We ran r2SCAN on Tl3TcO5 [Pmma] and found that its density is 7.59 g/cm³, its energy above competing phases is 19 meV/atom and its cohesive energy is 4.14 eV/atom.

When YFe₂O₄ [P2/m, #10] is calculated with r²SCAN+U, the formation energy is -2.42 eV/atom.

We ran r2SCAN on LuFe₂Si₂ [Pbcm, #57] and found that its calculated band gap is 0.20 eV.

We ran r²SCAN+U on NaCaCuFeO₄ [Pmmm, #47] and found that its volume is 11.5 Å³/atom.

We ran r2SCAN on Cs₂CrTiCl₆ [C2/m, #12] and found that its volume is 28.4 Å³/atom.

When Na₂BeSnS₄ [I4̄, #82] is calculated with HSE06, the calculated band gap is 3.45 eV.

We ran r2SCAN on Lu₂MoO₆ [I4₁/acd, #142] and found that its formation energy is -3.14 eV/atom.

When NbNTe [P4/nmm, #129] (compare: mixture) is calculated with RPBE, the volume in RPBE is 24.92 Å³ per atom, the formation energy in RPBE is -0.465 eV per atom and the largest moment on an atom in RPBE is 0.13 μB.

When RbTiCl₃ [Pm3̄m, #221] is calculated with r²SCAN+U+rVV10 (remark: the magnetic order is undecided), the largest atomic moment is 1.56 μB and the magnetisation is 0.00 T.

We ran r2SCAN on Li₇GaSi₂ [Amm2, #38] and found that its net magnetic moment is 0.00 μB/atom.

We ran r²SCAN+U on molybdenum pentoxide [C2/c, #15] and found that its spin polarisation of a current along its best direction is 0.0 %, its largest altermagnetic splitting is 0.00 eV, its mean altermagnetic splitting is 0.000 eV and its lead of the best altermagnetic order over the best other is -202.5 meV per magnetic atom.

We ran r2SCAN on Ba₄Ta₂O₉ [P6₃/mmc, #194] and found that its volume is 17.7 Å³/atom. Experimentally, Ba4Ta2O9 (P63/m) has a volume of 17.83 Å³/atom (diffraction).

We ran r2SCAN on DyRhP [P-6m2] and found that its volume is 18.4 Å³/atom.

We ran r2SCAN on UAu2 [P6/mmm] and found that its formation energy is -0.48 eV/atom.

When NeVOF₂ [P4mm, #99] is calculated with r2SCAN, the calculated band gap is 1.40 eV.

We ran r2SCAN on CuTi₃S₆ [R3̄, #148] and found that its calculated band gap is 0.00 eV.

When Ba₃Cr₄Mn₂As₆ [Immm, #71] is calculated with PBE, the density is 5.98 g/cm³, the energy above competing phases is 6 meV/atom, the cohesive energy is 3.75 eV/atom and the states at Fermi level is 0.50 per eV per atom.

We ran PBE on Cs₃InBr₆ [P2₁/c, #14] and found that its net magnetic moment is 0.00 μB/atom.

When Li₇O₂Br₃ [I4/mmm, #139] is calculated with PBE, the density is 2.62 g/cm³, the energy above competing phases is 172 meV/atom and the cohesive energy is 3.34 eV/atom.

When CrAlP₂ [I4̄2d, #122] is calculated with r2SCAN, the density is 2.88 g/cm³, the energy above competing phases is 311 meV/atom, the cohesive energy is 3.81 eV/atom and the states at Fermi level is 0.34 per eV per atom.

We ran r2SCAN on LuAsS [P4/nmm] and found that its volume is 19.6 Å³/atom.

When CaAuF₇ [Imma, #74] is calculated with r2SCAN, the density is 3.90 g/cm³, the energy above competing phases is 12 meV/atom and the cohesive energy is 3.36 eV/atom.

When LuMnCo₄ [Cmmm, #65] is calculated with r2SCAN, the formation energy is -0.14 eV/atom.

When Ho₂ScInO₆ [C2/m, #12] is calculated with optB86b-vdW, the volume is 12.1 Å³/atom.